First-principles data

ReVMo2Te8 (Pmm2, No. 25) was studied in rVV10, where its formation energy equals -0.08 eV per atom.
Within PBEsol, a neutral Cu-site vacancy (next to 12 Cu) in Cu3Ag (P4/mmm, No. 123) (periodic cell with 32 atoms) is found to have a density of states within about 0.4 eV of the Fermi level of 0.293 states/eV per atom.
Li3PSe4 (Pmn2_1, No. 31) was studied in HSE06, where its calculated band gap equals 2.92 eV.
The (10-10) face of GaIn2N3 (P-3m1, No. 164) (5.5 Å thin film) was studied in TASK, where its calculated band gap equals 0.00 eV.
Within HSE06, Ag3PS4 (Pmn2_1, No. 31) is found to have a volume of 21.9 Å³ per atom. In the lab, Ag3PS4 (Pmn21) shows a volume of 21.32 Å³/atom (diffraction).
Within r2SCAN, substitutional Sc on the Pt site in Pt2B (P6_3/mmc, No. 194) (1/16 substitution) is found to have a density of states within about 0.4 eV of the Fermi level of 0.360 states/eV per atom.
Ni substituting for Pt (site 3 of 3) in Pt5Au (P4/mmm) (20% Ni) was studied in r2SCAN+SOC (remark: doubtful), where its net spin moment of the cell equals 1.845 μB.
A neutral As-site vacancy (site 2 of 2) in Ga5NAs4 (Imm2, No. 44) (periodic cell with 30 atoms) was studied in HSE12s, where its density of states within about 0.4 eV of the Fermi level equals 0.101 states/eV per atom.
Within PBEsol, GaPtSi (P4/nmm, No. 129) (remark: without LO-TO splitting) is found to have a highest zone-center phonon frequency of 317 cm⁻¹.
Within PBEsol, the (001) face of TiYF6 (Fm-3m, No. 225) (4.1 Å thin film) is found to have a net magnetic moment of 0.12 μB per atom.
Within HSE12, the (100) face of GaCoMn (I4mm, No. 107) (4.4 Å thin film) is found to have a calculated band gap of 0.00 eV.
The (010) face of Al4GaPAs4 (Cm, No. 8) (6.0 Å thin film) was studied in HSE06, where its mean distance to the nearest neighbour equals 2.404 Å, its distance between the film's outermost nuclei equals 4.468 Å and its shortest distance between two atoms equals 2.323 Å.